DFT results

[r2SCAN meta-GGA] orthorhombic ZrTi3Si8 (Amm2), +1.5% strain applied along the [100] axis: lattice constant a = 7.284 Å, lattice constant b = 3.559 Å, lattice constant c = 13.85 Å, density = 4.251 g/cm³, mean distance to the nearest neighbour = 2.515 Å, shortest distance from Si to its first shell of neighbours = 2.366 Å
[DFT (PBEsol)] CoNi4Cu5 (P-6m2), +3% biaxial strain in the (0001) plane: lattice constant a = 2.540 Å, lattice constant c = 20.16 Å, density = 9.018 g/cm³, mean distance to the nearest neighbour = 2.490 Å, shortest distance from Cu to its first shell of neighbours = 2.488 Å, longest distance from Cu to its first shell of neighbours = 2.540 Å
[DFT (PBE)] LiBiSn2O6 (P4/mmm): lattice constant a = 4.053 Å, lattice constant c = 8.183 Å, density = 6.785 g/cm³, mean distance to the nearest neighbour = 2.188 Å
[DFT (PBE)] karrooite (magnesium dititanate) (Cmcm): lattice constant a = 3.755 Å, lattice constant b = 9.814 Å, lattice constant c = 10.12 Å, density = 3.565 g/cm³, mean distance to the nearest neighbour = 1.900 Å, shortest distance from Ti to its first shell of neighbours = 1.814 Å; vs observed: a = 3.739, b = 9.719, c = 10.016 Å (powder XRD, on the paper's own axes), density 3.58 g/cm³
[DFT (PBEsol)] β-elemental tantalum (P4_2/mnm), -3% strain applied along the [001] axis: lattice constant a = 10.23 Å, lattice constant c = 5.122 Å, density = 16.82 g/cm³, mean distance to the nearest neighbour = 2.694 Å, shortest distance from Ta to its first shell of neighbours = 2.557 Å, longest distance from Ta to its first shell of neighbours = 3.335 Å; vs observed: unstrained Ta (tetragonal beta-uranium type, P42/mnm): a = 10.194, c = 5.313 Å (X-ray diffraction); unstrained Ta (β, P42/mnm): density 16.326 g/cm³
[PBE+U] tetragonal GdHf2Al2 (P4_2/mnm): lattice constant a = 7.845 Å, lattice constant c = 7.021 Å
[DFT (PBE)] cubic VAg3 (Pm-3m), -0.5% strain applied along the [111] axis: lattice constant a = 4.132 Å, density = 8.819 g/cm³, mean distance to the nearest neighbour = 2.915 Å, shortest distance from Ag to its first shell of neighbours = 2.915 Å, longest distance from Ag to its first shell of neighbours = 2.928 Å, mean transverse strain = 0.148 %
[DFT (PBEsol)] SrCaF4 (R-3m): lattice constant a = 3.961 Å, lattice constant c = 19.32 Å, density = 3.866 g/cm³, mean distance to the nearest neighbour = 2.375 Å
[DFT (PBEsol)] orthorhombic In3GaSe4 (Cmmm): lattice constant a = 8.126 Å, lattice constant b = 11.48 Å, lattice constant c = 4.048 Å, density = 6.423 g/cm³, mean distance to the nearest neighbour = 2.863 Å
[PBE+D3(BJ)] monoclinic TiPtS2Se2 (P2/m): lattice constant a = 5.683 Å, lattice constant b = 3.544 Å, lattice constant c = 5.899 Å, density = 6.516 g/cm³, mean distance to the nearest neighbour = 2.456 Å, β of the conventional cell = 94.19 °
[DFT (PBEsol)] hexagonal Au3Cu3Sn2 (P-6m2): lattice constant a = 6.005 Å, lattice constant c = 4.260 Å, density = 12.72 g/cm³, mean distance to the nearest neighbour = 2.735 Å
[DFT (PBEsol)] cerussite (lead(II) carbonate): lattice constant a = 6.061 Å, lattice constant b = 5.164 Å, lattice constant c = 8.495 Å, density = 6.674 g/cm³, mean distance to the nearest neighbour = 1.553 Å; vs observed: a = 5.182, b = 8.495, c = 6.144 Å (aragonite type, single crystal, 300 K, Pmcn setting, single-crystal XRD, on the paper's own axes), density 6.55 g/cm³ (cerussite, aragonite type, specific gravity)
[DFT (PBEsol)] rhombohedral YSc2In2N5 (R-3m), -2% strain applied along the [1-100] axis: lattice constant a = 3.253 Å, lattice constant c = 39.52 Å, density = 6.500 g/cm³, mean distance to the nearest neighbour = 2.266 Å, shortest distance from Y to its first shell of neighbours = 2.325 Å, longest distance from Y to its first shell of neighbours = 2.346 Å
[DFT (PBEsol)] rhombohedral tetratantalum hafnium pentacarbide (HfTa4C5) (R-3m), biaxially strained by -0.5% in the (0001) plane: lattice constant a = 3.146 Å, lattice constant c = 38.83 Å, density = 14.40 g/cm³, mean distance to the nearest neighbour = 2.223 Å, shortest distance from C to its first shell of neighbours = 2.213 Å, longest distance from C to its first shell of neighbours = 2.273 Å
[PBE+D3(BJ)] monoclinic TiMoTe4 (P2_1/m), biaxially strained by +3% in the (001) plane: lattice constant a = 6.542 Å, lattice constant b = 3.637 Å, lattice constant c = 13.15 Å, density = 7.013 g/cm³, mean distance to the nearest neighbour = 2.742 Å, shortest distance from Te to its first shell of neighbours = 2.689 Å
[r2SCAN meta-GGA] tetragonal NaInTe2 (I4/mcm), pressurized to 1 GPa: lattice constant a = 8.246 Å, lattice constant c = 7.182 Å, density = 5.345 g/cm³, mean distance to the nearest neighbour = 2.988 Å; vs observed: NaInTe2 (I4/mcm) at ambient pressure: a = 8.33, c = 7.27 Å